We ran r²SCAN+D3(BJ)-ATM on Y2VAsO8 (space group I-4m2) and found that its average high-frequency dielectric constant is 3.652, its static refractive index n(0) averaged over directions is 1.911 and its optical anisotropy Δn (n<sub>e</sub> − n<sub>o</sub>) is 0.158. When WAlO4 (space group C2/m) (+1% biaxial strain in the (010) plane) is calculated with DFT (PBEsol) (remark: without LO-TO splitting), the ω<sub>max</sub>(Γ) is 852 cm-1. When LiO (space group P42/mnm) (+1.6% uniaxial strain along [100]) is calculated with BLYP (remark: without LO-TO splitting), the ω<sub>max</sub>(Γ) is 811 cm-1. Experiment gives unstrained LiO (P63/mmc) a highest zone-centre phonon of 790 cm⁻¹ (powder, Raman). When IrTiCu<sub>6</sub> (space group P4/mmm) is calculated with hybrid DFT (HSE06), the density of electronic states g(E) within roughly 0.2 eV on either side of the Fermi level is 0.613 states/eV per atom. We ran DFT (r2SCAN) on Cs<sub>3</sub>TeO<sub>4</sub>F (space group P-43m) ((111) biaxial strain, ε<sub>∥</sub> = +3%, ε<sub>⊥</sub> = 0) and found that its average distance from each atom to its closest neighbor is 2.392 angstrom and its first-shell F bond distance (max.) is 3.207 angstrom. We ran ωB97X on KGa<sub>2</sub>F<sub>7</sub> (space group Cmmm) (in the KSc<sub>2</sub>F<sub>7</sub> lattice) and found that its calculated band-gap energy is 10.28 eV. We ran DFT-LDA on Rb<sub>2</sub>PdH<sub>6</sub> (space group Fm-3m) and found that its volume per atom is 15.6 Å^3/atom. We ran B1WC on MgZnPb<sub>2</sub>Br<sub>8</sub> (space group C2/m) (-3% uniaxial deformation along [010]) and found that its calculated minimum direct band gap is 3.836 eV. When Zn<sub>4</sub>Al<sub>3</sub>GaAs<sub>4</sub>O<sub>4</sub> (space group P1) is calculated with DFT (PBEsol) (remark: without LO-TO splitting), the ω<sub>max</sub>(Γ) is 620 cm-1. We ran hybrid DFT (HSE06) on delafossite ScCuO2 (space group R-3m) (+1.5% biaxial strain in the (11-20) plane, other dimensions held) and found that its calculated band-gap energy is 3.64 eV. In experiments on unstrained ScCuO2 (3-layer polytype, R-3m), the optical gap is 3.88 eV (powder, UV-vis absorption spectra). When W4STe7 (space group P3m1) is calculated with rVV10, the elastic modulus C<sub>44</sub> is 16.33 GPa and the isotropic Poisson ratio (VRH) is 0.217. When In5AlAs6 (space group P3m1) (-0.75% uniaxial strain along [1-100]) is calculated with DFT (r2SCAN), the volume per atom is 27.4 Å^3/atom.